At the PET-OMat-S+D3(BJ) (machine-learned potential) level, GaS (space group R-3m, No. 166) ([0001] axis strained uniaxially by -1.5%) shows a cell volume per atom of 21 Å³ per atom. As measured, unstrained GaS (P63/mmc) has a volume of 21.57 Å³/atom (diffraction). According to r2SCAN, delafossite AgAlO₂ (space group R-3m, No. 166) (under 3 GPa) has a relative volume change of -1.652 %. At the PBEsol+D3(BJ) level, AlN (space group F-43m) (-0.5% uniaxial strain along [111]) shows a cell volume per atom of 10 Å³ per atom. In experiments on unstrained AlN (P63mc), the volume is 10.43 Å³/atom (diffraction). According to Stillinger-Weber (force field), Cd₃HgS₂Se₂ (space group R3m, No. 160) (+2% (10-10) biaxial strain) has a cell volume per atom of 27 Å³ per atom. At the HSE06 level, Al₃P₂Sb (space group I-4m2, No. 119) (+2% (001) biaxial strain) shows a computed smallest direct gap of 1.849 eV. At the PET-MAD-S 1.6 (machine-learned potential) level, Ba₆Sr₂MgCa₃ (space group Imm2, No. 44) ([100] axis strained uniaxially by +0.75%) (remark: without LO-TO splitting) shows an ω_max(Γ) of 125 cm^-1. At the r2SCAN+rVV10 level, MnIn₂S₂Se₂ (space group P1, No. 1) shows a net magnetic moment μ of 0.7 μB per atom. According to r2SCAN, MgScCu₄ (space group F-43m, No. 216) (uniaxially strained by +2% along [111], zero transverse strain) has a D(E) averaged from about 0.2 eV below to about 0.2 eV above EF of 0.494 states/eV per atom, a ΔE vs. the undeformed cell of 3.665 meV/atom and a uniaxial stress σ (positive in tension) of 3.933 GPa. According to r2SCAN, SnGeO3 (space group R3) has an orientationally averaged effective hole mass (harmonic average) of 0.699 m0. According to LDA, YAl₂ (space group P6/mmm, No. 191) (+2% (0001) biaxial strain) has a D(E) averaged from about 0.2 eV below to about 0.2 eV above EF of 0.399 states/eV per atom, a mean Fermi speed of 5.695 10⁵ m/s and a mean biaxial stress (tension positive) of 3.041 GPa. According to LDA, chalcopyrite MgGeP₂ ([001] axis strained uniaxially by +0.8%) has a cell volume per atom of 22 Å³ per atom. At the PBEsol level, Ag2TeI4 (space group I4/m) (+1.6% biaxial strain in the (100) plane) (remark: without LO-TO splitting) shows an ω_max(Γ) of 142 cm^-1. At the PET-OMat-S (machine-learned potential) level, Hg₅S₂SeTe₂ (space group R3m, No. 160) shows a bulk modulus B0 of 39 GPa. At the OFR2 level, TiRuCu₂ (space group P4/mmm, No. 123) shows a ΔEf of -0.3 eV per atom. At the HLE16 level, Pb₄CaTe₅ (space group I4/mmm, No. 139) shows a mean electronic dielectric constant ε∞ of 13.75 and a mean long-wavelength refractive index of 3.708. According to HSE06, TaNbCu3Al3 (space group P4mm) has a c33 of 199.6 GPa, a c44 of 71.52 GPa, a Voigt-Reuss-Hill Poisson ratio ν_VRH of 0.294, a polycrystalline longitudinal elastic wave velocity vl of 5.498 km/s, an isotropic aggregate VS of 2.967 km/s and a θD from elastic constants of 401.8 K. At the PBEsol level, RbNaO (space group F-43m, No. 216) shows a refractive index at 193 nm of 1.086, an extinction coefficient at 193 nm of 0.380, a mean long-wavelength refractive index of 1.878 and a linear birefringence (e-ray index minus o-ray index) of 0.000. At the PBEsol level, Cd₂MgSTe₂ (space group P3m1, No. 156) shows a ΔEf of -0.6 eV per atom. At the AM05 level, Hf₄Si₃Ge (space group Pm, No. 6) shows a cell volume per atom of 17 Å³ per atom. At the SevenNet-l3i5 (machine-learned potential) level, SrRuRhP2 (space group I-4m2) shows a lowest zone-center optical phonon frequency (negative if imaginary) of 66.04 cm^-1. At the r2SCAN level, Sb2ScAlO6 (space group R3m) (+0.75% shear strain between [1-100] and [0001]) (remark: without LO-TO splitting) shows an ω_max(Γ) of 760 cm^-1. According to Stillinger-Weber (force field), ZnS (space group P3m1, No. 156) has a cell volume per atom of 20 Å³ per atom. In the lab, ZnS (16-layer polytype, P63mc) shows a volume of 19.78 Å³/atom (diffraction). According to MACE-MPA-0 (machine-learned potential), Ba₂Lu₂Ag₂SeS₅ (space group Cm, No. 8) (remark: without LO-TO splitting) has an ω_max(Γ) of 262 cm^-1. According to WC, Hf₄CoAg (space group P4/mmm, No. 123) has a D(E) averaged from about 0.2 eV below to about 0.2 eV above EF of 0.616 states/eV per atom, a spin polarization around the Fermi energy of -3.38 % and a highest spin magnetic moment among all atomic sites of 0.697 μ_B.